Computed values

## D022 vanadium trialuminide, under uniaxial strain of +1.5% in the [110] direction
LDA results
V/N: 14.0 Å3/atom

## ordered Cs0.75Rb0.25I (Pm-3m, No. 221)
PET-OMAD-S (machine-learned potential) results
V/N: 54.0 Å3/atom

## rock-salt zirconium carbide, under 6 GPa
r²SCAN results
V/N: 12.8 Å3/atom
measured: ZrC (Fm-3m) at ambient pressure: volume = 12.98 Å³/atom (298 K, diffraction)

## intermetallic W3Ag (Pm-3m, No. 221)
PBE results
V/N: 16.2 Å3/atom

## graphite (carbon) (P6_3/mmc, No. 194), biaxially strained by +0.5% in the (0001) plane
rev-vdW-DF2 results
V/N: 8.8 Å3/atom
measured: unstrained C (P63/mmc): volume = 8.82 Å³/atom (diffraction)

## BSb (boron antimonide) (Fmm2, No. 42)
rev-vdW-DF2 results
remark: doubtful
V/N: 23.6 Å3/atom

## rock-salt SrSe (Fm-3m), -2.4% uniaxial strain along [110]
MACE-MPA-0 (machine-learned potential) results
V/N: 30.9 Å3/atom
measured: unstrained SrSe (Fm-3m): volume = 30.23 Å³/atom (diffraction)

## Al3NP2 (P3m1, No. 156), biaxially strained by -1.6% in the (11-20) plane
r²SCAN results
V/N: 16.5 Å3/atom

## intermetallic RhCuAg2 (P4/mmm, No. 123)
PBEsol results
V/N: 14.5 Å3/atom

## rock-salt scandium arsenide (Fm-3m, No. 225), biaxially strained by +2% in the (001) plane
PBEsol results
V/N: 20.5 Å3/atom
measured: unstrained ScAs (Fm-3m): volume = 20.39 Å³/atom (diffraction)

## intermetallic LaHg2 (P6/mmm, No. 191)
LDA results
V/N: 24.5 Å3/atom
measured: volume = 25.83 Å³/atom (diffraction)

## AuIn2 (Fm-3m), -0.5% uniaxial strain along [001]
PBEsol results
V/N: 23.3 Å3/atom
measured: unstrained AuIn2 (Fm-3m): volume = 22.91 Å³/atom (diffraction)

## CsCl-type LiHg (Pm-3m)
PET-OMAD-S (machine-learned potential) results
V/N: 17.2 Å3/atom
measured: volume = 17.76 Å³/atom (diffraction)

## zinc-blende InSb (F-43m), at 6 GPa
PBE results
V/N: 32.0 Å3/atom
measured: InSb (F-43m) at ambient pressure: volume = 33.85 Å³/atom (diffraction)

## intermetallic Li2PdIn (F-43m, No. 216)
r²SCAN results
V/N: 16.0 Å3/atom

## B2 MgY, under uniaxial strain of +2.4% in the [110] direction
r²SCAN results
V/N: 28.1 Å3/atom
measured: unstrained MgY (Pm-3m): volume = 27.37 Å³/atom (diffraction)

## beta-strontium bromide (Fm-3m, No. 225)
PET-OMAD-S (machine-learned potential) results
V/N: 32.5 Å3/atom
measured: SrBr2 (P4/n): volume = 32.08 Å³/atom (diffraction)

## InGaN2 (R3m)
LDA results
V/N: 13.2 Å3/atom

## ordered Mg0.5Hg0.5S (P-4m2, No. 115)
SevenNet-l3i5 (machine-learned potential) results
V/N: 25.0 Å3/atom

## rock-salt boron phosphide
PBE results
V/N: 10.1 Å3/atom
measured: BP (F-43m): volume = 11.77 Å³/atom (diffraction)

## intermetallic WRu2Pt (Fm-3m, No. 225)
PBEsol results
V/N: 14.5 Å3/atom

## calcium chromium sulfide CaCrS4 (I4_1/amd, No. 141)
PBEsol results
V/N: 23.7 Å3/atom

## ordered Sn0.25Si0.75 (P3m1, No. 156)
PBEsol results
V/N: 23.3 Å3/atom

## rock-salt strontium telluride
revPBE results
V/N: 39.3 Å3/atom

## AlN (aluminum nitride), biaxially strained by -0.75% in the (0001) plane
LDA results
V/N: 10.2 Å3/atom
measured: unstrained AlN (P63mc): volume = 10.43 Å³/atom (diffraction)

## sodium aluminum silicide NaAlSi (P4/nmm, No. 129), biaxially strained by +2% in the (001) plane
r²SCAN results
V/N: 21.2 Å3/atom
measured: unstrained NaAlSi (P4/nmm): volume = 21.03 Å³/atom (diffraction)

## Na3As-type sodium phosphide, biaxially strained by +2% in the (0001) plane
r²SCAN results
V/N: 24.0 Å3/atom
measured: unstrained Na3P (P63/mmc): volume = 23.32 Å³/atom (165 K, diffraction)

## cubic lanthanum dihydride, biaxially strained by -0.5% in the (001) plane
PET-MAD-S 1.6 (machine-learned potential) results
V/N: 15.1 Å3/atom
measured: unstrained LaH2 (Fm-3m): volume = 15.00 Å³/atom (diffraction)

## GaAs (gallium arsenide), biaxially strained by -1.5% in the (111) plane
PBE results
V/N: 23.4 Å3/atom
measured: unstrained GaAs (F-43m): volume = 22.59 Å³/atom (diffraction)

## Cd2SSe (P-4m2)
PBEsol results
V/N: 26.5 Å3/atom

## Ga2InP3 (P3m1)
r²SCAN results
V/N: 22.2 Å3/atom

## Heusler ScPd2Al
LDA results
V/N: 15.2 Å3/atom